{"formula": "Cu₂MgSe₄Si", "sg": "#121", "measured": "Cu2MgSe4Si (Pmn21): volume 21.98 Å³/atom (293 K, diffraction)", "xc": "r²SCAN", "V/N [A^3/atom]": 21.9}